Calculated properties

## VTiSi2 in Pmmm, orthorhombic
PBE results
ρ_calc: 4.659 g cm⁻³
average nearest-neighbor distance ⟨dNN⟩: 2.551 Å
lattice parameter along the a axis: 3.440 Å
lattice constant b: 3.769 Å
c lattice constant: 4.260 Å
⟨dNN⟩ (V site, 12-fold coordination): 2.711 Å

## K3SbS4 (potassium thioantimonate) in I-43m, cubic
PBE+D4 results
formation energy per atom: -0.9 eV/atom

## Ti2P4Se in P-6m2, hexagonal
PW91 results
formation energy per atom: -0.1 eV/atom

## Ta3Co3GeSi2 in P-6, hexagonal
LDA results
theoretical Eg: 0.0 eV

## MnBr2 (manganese bromide) in P-3m1, trigonal
LDA results
remark: not the ground state
single-crystal elastic constant C44: 7.66 GPa
maximum local spin moment: 4.739 μ_B
Poisson's ratio from the Hill-averaged bulk and shear moduli: 0.282
experimental value: ordered moment = 5 μB (trigonal, for Mn, 1.35 K)

## double perovskite MgLa2TiO6, -1.5% biaxial strain parallel to (001)
PBE results
theoretical smallest direct gap: 3.239 eV

## PtNiGeSi in Pmn21, orthorhombic, +3% strain along the [010] axis, no transverse cell relaxation
PBEsol results
average nearest-neighbor distance ⟨dNN⟩: 2.415 Å
d_min(Ni–first shell): 2.375 Å
d_max from Ni to its first coordination shell: 3.124 Å

## MoN in P63mc
PBEsol results
remark: without LO-TO splitting
highest phonon wavenumber at q = 0 (without LO–TO splitting): 718 1/cm

## SnSiO4 in P321, trigonal
rigid-ion Morse (force field) results
remark: without LO-TO splitting
highest phonon wavenumber at q = 0 (without LO–TO splitting): 1046 1/cm

## In2AlAs2Sb in P3m1, trigonal, P = 4 GPa
SevenNet-0 (machine-learned potential) results
remark: without LO-TO splitting
highest phonon wavenumber at q = 0 (without LO–TO splitting): 317 1/cm

## KNaVNbO6 in Pmmm, orthorhombic
PBE results
remark: doubtful
harmonic average of the effective mass of holes over crystal directions: 1.608 m_e

## InFe2GaO6 in P-3m1, +1.5% biaxial strain in the (10-10) plane, other dimensions held
PBE results
magnetic moment per atom: 0.9 μB/atom

## HgCd5Se2Te4 in P3m1
HSE06 results
theoretical Eg: 0.7 eV

## Al6P5As in P3m1, trigonal, -1% biaxial strain parallel to (0001)
PBEsol results
remark: without LO-TO splitting
highest phonon wavenumber at q = 0 (without LO–TO splitting): 477 1/cm

## Fe6CoPdNi2 in P4mm, tetragonal, uniaxial strain ∥ [100]: +1.5%
PET-OMat-S (machine-learned potential) results
strain energy per atom: 0.716 meV atom⁻¹
longitudinal stress in uniaxial tension (+) or compression (−): 1.306 GPa

## Cs2LiMnC6N6 in Fm-3m, cubic, uniaxial strain ∥ [110]: -2%
PBE results
remark: doubtful
density of states N(E) averaged over approximately EF ± 0.4 eV: 0.218 states/eV per atom
degree of spin polarisation around EF: -99.90 %

## Sr2HfTiO6 in P4/m, tetragonal
PBEsol results
atomic volume: 13 A^3/atom

## ScSn2NbO6 in Amm2, orthorhombic
r2SCAN results
harmonic average of the effective mass of holes over crystal directions: 0.614 m_e

## Hf2ZrN2 in R-3m, rhombohedral, +2.4% biaxial strain parallel to (10-10)
PBE results
density of states N(E) averaged over approximately EF ± 0.2 eV: 0.400 states/eV per atom
strain energy per atom: 20.88 meV atom⁻¹
average in-plane normal stress (+ tensile, − compressive): 9.519 GPa

## HfTi2Se6, isolated sheet, -1.2% in-plane uniaxial strain perpendicular to the shortest lattice vector
TPSS results
electron work function: 5.2 eV

## TaMoRuCo in Pmmm, orthorhombic
PET-OMat-S (machine-learned potential) results
formation energy per atom: -0.1 eV/atom

## δ-titanium mononitride, -3% biaxial strain parallel to (001)
PET-OMAD-S (machine-learned potential) results
strain energy per atom: 37.89 meV atom⁻¹
average in-plane normal stress (+ tensile, − compressive): -23.32 GPa

## Y3TlZnP4 in P-43m, cubic, +1.6% biaxial strain parallel to (001)
PET-OMAD-S (machine-learned potential) results
atomic volume: 29 A^3/atom

## V2WMoS8 in P-6m2, hexagonal, +1.5% biaxial strain parallel to (0001)
rev-vdW-DF2 results
density of states N(E) averaged over approximately EF ± 0.4 eV: 0.311 states/eV per atom
degree of spin polarisation around EF: -19.77 %
maximum local spin moment: 0.686 μ_B
strain energy per atom: 5.785 meV atom⁻¹
average in-plane normal stress (+ tensile, − compressive): 3.610 GPa

## LuS (lutetium monosulfide) in P63mc, hexagonal
PET-OMAD-S (machine-learned potential) results
atomic volume: 25 A^3/atom
experimental value: LuS (Fm-3m): volume = 19.21 Å³/atom (diffraction)

## orthorhombic ZnSiN2 in Pna21, -1% uniaxial strain along [001]
PBEsol results
lattice parameter along the a axis: 5.255 Å
lattice constant b: 6.259 Å
c lattice constant: 4.982 Å
ρ_calc: 4.924 g cm⁻³
average nearest-neighbor distance ⟨dNN⟩: 1.815 Å
d_min(Zn–first shell): 2.016 Å
experimental value: ZnSiN2 (Pna21): a = 5.246, b = 6.28, c = 5.022 Å (powder XRD, on the paper's own axes)

## ZrHfO4 in Pmmn, orthorhombic
PBE results
remark: doubtful
harmonic average of the effective mass of holes over crystal directions: 1.230 m_e

## Al4O5 in Cmcm, orthorhombic, P = 5 GPa
HSE06@PBE results
theoretical smallest direct gap: 1.674 eV

## CeCu2SiGe in I4mm, tetragonal
PBEsol results
magnetic moment per atom: 0.0 μB/atom

## PbTiS3 in R3m, rhombohedral, uniaxial strain ∥ [11-20]: +1%
rev-vdW-DF2 results
c lattice constant: 29.58 Å
ρ_calc: 5.261 g cm⁻³
average nearest-neighbor distance ⟨dNN⟩: 2.533 Å
d_min(Pb–first shell): 2.635 Å
d_max from Pb to its first coordination shell: 2.638 Å
average transverse strain: -0.260 %
experimental value: unstrained PbTiS3 (tetragonal): density = 5.74 g/cm³ (calculated from X-ray cell)

## Ba2ZrTiO6 in P4/mmm, tetragonal, -2.25% biaxial strain parallel to (001)
PBE results
strain energy per atom: 16.01 meV atom⁻¹
average in-plane normal stress (+ tensile, − compressive): -8.272 GPa

## SnGeSi in C2/m, -0.5% biaxial strain in the (001) plane
PBEsol results
atomic volume: 25 A^3/atom